Calculated properties

We ran GGA-PBE on TiNbMoSi<sub>6</sub> (No. 3) and found that its electronic density of states near the Fermi level (within about 0.4 eV) is 0.324 states/eV per atom. When Sb substituting for Ge (site 2 of 4) in Si8CGe7 (Amm2) (14.3% Sb) is calculated with r²SCAN, the electronic density of states near the Fermi level (within about 0.4 eV) is 0.144 states/eV per atom. We ran LDA on N<sub>C</sub> in Si<sub>2</sub>GeC (No. 186) (1/8 substitution) and found that its electronic density of states near the Fermi level (within about 0.4 eV) is 0.215 states/eV per atom. When neutral V<sub>Ba</sub> in BaFe<sub>2</sub>Se<sub>3</sub> (No. 63) (24-site supercell) is calculated with LDA, the electronic density of states near the Fermi level (within about 0.4 eV) is 0.700 states/eV per atom. We ran r²SCAN on neutral V<sub>Ge</sub> in ordered Si<sub>0.5</sub>Ge<sub>0.5</sub> (No. 15) (32-site supercell) and found that its electronic density of states near the Fermi level (within about 0.4 eV) is 0.179 states/eV per atom. We ran r²SCAN on neutral Hf<sub>W</sub> in C15 HfW<sub>2</sub> (24-site supercell) and found that its electronic density of states near the Fermi level (within about 0.4 eV) is 0.465 states/eV per atom. We ran LDA on ordered Hf<sub>1.5</sub>Zr<sub>0.5</sub>Mo<sub>0.5</sub>W<sub>0.5</sub>N<sub>3</sub> (No. 146) and found that its electronic density of states near the Fermi level (within about 0.4 eV) is 0.413 states/eV per atom. We ran GGA-PBE on Au<sub>2</sub>PdIn (No. 123) and found that its electronic density of states near the Fermi level (within about 0.4 eV) is 0.387 states/eV per atom. When W<sub>2</sub>C (No. 162) is calculated with SCAN, the electronic density of states near the Fermi level (within about 0.4 eV) is 0.524 states/eV per atom. In the lab, FeBr2 (P-3m1) shows an ordered moment of 4.4 μB (CdI2-type, for Fe). We ran r²SCAN on CdI2-type FeBr<sub>2</sub> and found that its electronic density of states near the Fermi level (within about 0.4 eV) is 0.700 states/eV per atom, its spin polarization ratio near the Fermi energy is -100 % and its largest local spin magnetic moment μ<sub>spin</sub> is 3.487 Bohr magnetons. When WTiMoS<sub>6</sub> (No. 156) is calculated with rev-vdW-DF2, the electronic density of states near the Fermi level (within about 0.4 eV) is 0.198 states/eV per atom, the Hill-averaged shear modulus G<sub>H</sub> is 37.24 GPa, the Hill Young's modulus E<sub>H</sub> is 92.54 GPa, the stiffness matrix element C11 is 212.8 GPa, the stiffness matrix element C12 is 63.23 GPa and the stiffness matrix element C13 is 15.01 GPa. When TiWTaC<sub>3</sub> (No. 6) is calculated with AM05, the electronic density of states near the Fermi level (within about 0.4 eV) is 0.372 states/eV per atom.